Compound, Space group, Theory, Cell volume per atom [Å³/atom], observed
cubic ordered MgSe0.75S0.25, Pm-3m, CHGNet 0.3.0 (machine-learned potential), 20, -
TiO, P-62m, PET-OMat-S (machine-learned potential), 10, TiO (Fm-3m): volume 9.89 Å³/atom (diffraction)
tetragonal ordered PbTe0.5Se0.5, P4/mmm, PW91, 33, -
tetragonal PdAuCu2Sn2, I4mm, PBE, 18, -
trigonal ordered In0.5Sc0.5N, P3m1, PET-OMAD-S (machine-learned potential), 15, -
rhombohedral ScTaPd2Sn2, R3m, PBE, 21, -
monoclinic ZrHf2C3, C2/m, r2SCAN, 13, -
monoclinic MgSiO3, C2/m, MACE-MPA-0 (machine-learned potential), 10, MgSiO3 (Pbca): volume 10.39 Å³/atom (diffraction)